compound & symmetry & case & theory & remark & result & experimental value \\
\hline
PdAlTe$_{4}$ & C2/m, #12 & - & DFT-PBEsol & - & density of states within about 0.2 eV of the Fermi level 0.470 states/eV per atom; shear modulus (Hill average) 20.61 GPa; Young's modulus (Hill average) 55.44 GPa; Poisson's ratio (Hill average) 0.345; longitudinal speed of sound in a polycrystal 3.499 km/s; transverse speed of sound in a polycrystal 1.702 km/s & - \\
Cu$_{2}$Al$_{7}$ & P$\bar{3}$1m, #162 & at the lattice parameters of Ag$_{2}$Al$_{7}$ & HISS & - & computed band gap 0.00 eV & - \\
InGa3As3Sb & P3m1 & - & PET-MAD-S 1.6 (machine-learned potential) & - & shear modulus (Hill average) 32.89 GPa; Young's modulus (Hill average) 82.85 GPa; elastic constant C11 103.5 GPa; elastic constant C12 39.29 GPa; elastic constant C13 25.70 GPa; elastic constant C33 128.7 GPa & - \\
Li$_{2}$CaMgCl$_{6}$ & R3, #146 & - & DFT (r2SCAN) & - & lattice constant a 6.479 Å; lattice constant c 17.86 Å; density 2.233 g/cm³; mean distance to the nearest neighbour 2.505 Å; mean distance from Cl to its 4 nearest neighbours 2.614 Å & - \\
Hf$_{3}$SnO$_{8}$ & I$\bar{4}$2m, #121 & (001) biaxial strain, ε = +1.2% & PET-OMat-S (machine-learned potential) & - & energy relative to the unstrained cell 5.023 meV/atom; mean in-plane stress, positive in tension 5.790 GPa & - \\
LaCuO$_{2}$ & P6$_{3}$/mmc, #194 & - & DFT (r2SCAN) & - & energy of formation -2.55 eV/atom & - \\
NaIn$_{3}$P$_{2}$Te$_{2}$ & P$\bar{4}$m2, #115 & - & HISS & without LO-TO splitting & top optical phonon 328 cm-1 & - \\
Co3InN & Pm-3m & - & hybrid DFT (HSE06) & - & density of states within about 0.2 eV of the Fermi level 0.149 states/eV per atom; spin polarisation near the Fermi level -26.26 %; largest spin moment on one atom 1.146 μB & - \\
AgMnO$_{2}$ & C2/m, #12 & - & DFT (LDA) & not the ground state & computed band gap 0.00 eV & band gap = 1.43 eV (powder, indirect optical transition) \\
Ba$_{2}$ZnAgN & P4/mmm, #123 & - & DFT-PBEsol & - & energy of formation -0.26 eV/atom & - \\
Ag$_{2}$ZnSiO$_{4}$ & Pc, #7 & +1% axial strain along [001] at fixed cross-section & DFT (r2SCAN) & - & lowest optical phonon at the zone centre (negative if imaginary) 41.34 cm⁻¹ & - \\
PtNiSi & P3m1, #156 & - & DFT-PBEsol & - & bulk modulus 188 GPa & - \\
InAl$_{3}$As$_{3}$N & Pm, #6 & - & DFT-PBEsol & without LO-TO splitting & top optical phonon 616 cm-1 & - \\
NaInZrSe$_{3}$ & P2$_{1}$/m, #11 & - & r2SCAN0 & - & computed band gap 1.74 eV & - \\
ZrSiO4 & I41/a & on the lattice of ZrGeO4 & DFT (r2SCAN) & - & mean distance to the nearest neighbour 1.762 Å; mean distance from the Si site to its 4 nearest neighbours 1.674 Å & - \\
LaH$_{2}$I & P$\bar{3}$m1, #164 & strained +3.6% in shear between [11$\bar{2}$0] and [0001] & rVV10 & - & energy relative to the unstrained cell 0.799 meV/atom; shear stress 0.305 GPa & - \\
La$_{2}$AgGa$_{3}$ & P3m1, #156 & pressure: 1.5 GPa & DFT-PBEsol & - & lowest optical phonon at the zone centre (negative if imaginary) 88.70 cm⁻¹ & - \\
Cu3VSe3Te & R3m & - & optB88-vdW & - & computed smallest direct gap 1.083 eV & - \\
CsRbSrTe2O8 & R3m & - & r2SCAN+D3(BJ) & - & lowest optical phonon at the zone centre (negative if imaginary) -66.33 cm⁻¹; mean electronic relative permittivity 2.911; long-wavelength refractive index (mean over directions) 1.706; birefringence (extraordinary less ordinary index) -0.016 & - \\
Hg$_{2}$Zn$_{4}$S$_{5}$Se & R3m, #160 & (0001) biaxial strain, ε = +1% & hybrid DFT (HSE06) & - & volume 22.7 Å³/atom & - \\
c-BP & - & uniaxial [110] strain of -2% & DFT (r2SCAN) & - & density 3.030 g/cm³; mean distance to the nearest neighbour 1.943 Å; shortest distance from P to its first shell of neighbours 1.943 Å; longest distance from P to its first shell of neighbours 1.961 Å; mean transverse strain 0.210 % & unstrained BP (cubic, F-43m): density = 2.97 g/cm³ (theoretical density) \\
Sb$_{4}$AlN$_{5}$ & I$\bar{4}$m2, #119 & - & DFT (r2SCAN) & - & lowest optical phonon at the zone centre (negative if imaginary) -318.1 cm⁻¹ & - \\
TaW$_{4}$ & I4/mmm, #139 & - & hybrid DFT (HSE06) & - & density of states within about 0.2 eV of the Fermi level 0.277 states/eV per atom & - \\
LuScCu$_{2}$O$_{2}$Se$_{2}$ & P4mm, #99 & - & hybrid DFT (HSE06) & - & lattice constant a 3.755 Å; lattice constant c 8.762 Å; density 7.216 g/cm³; mean distance to the nearest neighbour 2.312 Å & - \\
ordered RuAl$_{0.75}$In$_{2.25}$ & P1, #1 & - & hybrid DFT (HSE06) & - & computed smallest direct gap 0.941 eV & - \\
BaPt$_{4}$Cd & F$\bar{4}$3m, #216 & - & DFT (r2SCAN) & - & energy of formation -0.55 eV/atom & - \\
RbSnAs & P3m1, #156 & - & DFT-PBEsol & - & energy of formation -0.37 eV/atom & - \\
Ga$_{4}$N$_{2}$AsSb & P3m1, #156 & - & hybrid DFT (HSE06) & - & volume 17.6 Å³/atom & - \\
δ-Pd$_{2}$Al$_{3}$ & - & (11$\bar{2}$0) biaxial strain, ε = +2% & DFT (r2SCAN) & - & lowest optical phonon at the zone centre (negative if imaginary) 135.2 cm⁻¹ & - \\
HgZn3STe3 & Amm2 & - & DFT (r2SCAN) & without LO-TO splitting & top optical phonon 274 cm-1 & - \\
Fe$_{5}$Ga & C2/m, #12 & - & PET-OMat-S (machine-learned potential) & - & volume 11.8 Å³/atom & - \\
TaVIr$_{2}$O$_{8}$ & Immm, #71 & - & hybrid DFT (HSE06) & - & computed band gap 0.00 eV & - \\